Simulation summary

Crystal & Symmetry & Case & observed & Theory & Result \\
\hline
Zn2Ti3O8 & P63mc & - & - & r²SCANh & volume 10.8 Å³/atom \\
SmLuO3 & Pnma & - & - & r²SCAN & shear modulus G 76 GPa; Young's modulus (Y) 196 GPa \\
Ti9O2N4 & C2/m & - & - & r²SCAN & γ (most stable face and termination) 1.61 J m⁻²; Φ (lowest-energy face, lowest-energy termination) 2.77 eV \\
Cr3Si-type V3As & - & - & - & PBEsol & volume 12.7 Å³/atom \\
GeSiO4 & P3121 & - & - & r²SCANh & formation enthalpy -2.40 eV atom⁻¹ \\
YAlSe3 & Pm & - & - & HSE06 & computed direct gap Eg^dir 2.56 eV; computed Eg^SOC 2.42 eV \\
PdPb2 & I4/mcm & - & - & r²SCAN & crystallographic density Dx 12.20 g/cc; formation energy ΔEcp relative to the most competing phases -3 meV atom⁻¹; cohesive energy per atom 3.46 eV atom⁻¹; DOS at the Fermi level 0.50 per eV per atom \\
Fe3Rh3Ge2 & Pmmm & - & - & r²SCAN & volume 13.3 Å³/atom \\
TlPb4Se5 & I4/mmm & (114) face & - & r²SCAN+rVV10 & surface formation energy 0.44 J m⁻² \\
AgSbTe & C2/m & - & - & r²SCAN+rVV10 & γ (most stable face and termination) 0.18 J m⁻²; Φ (lowest-energy face, lowest-energy termination) 4.61 eV \\
zircon-type YAsO4 & I41/amd & - & density = 4.87 g/cm³ (chernovite) & r²SCAN & crystallographic density Dx 4.81 g/cc; formation energy ΔEcp relative to the most competing phases -188 meV atom⁻¹; cohesive energy per atom 5.65 eV atom⁻¹ \\
rutile RhO2 & - & (110) face & - & r²SCAN & surface formation energy 1.48 J m⁻² \\
HfFeAl & Cmcm & - & - & r²SCAN & net magnetic moment μ 0.48 μB per atom \\
Pb8Zr7WO24 & Pm-3m & - & - & r²SCANh & net magnetic moment μ 0.05 μB per atom \\
Cu2MgSiSe4 & Pmn21 & compare: mixture & volume = 21.98 Å³/atom (293 K, diffraction) & RPBE & V0 (RPBE) 23.42 Å³/atom; ΔEf (RPBE) -0.492 eV atom⁻¹ \\
OsCd3In8Sn4As16 & I-4m2 & (100) face & - & r²SCAN+rVV10 & surface formation energy 0.73 J m⁻² \\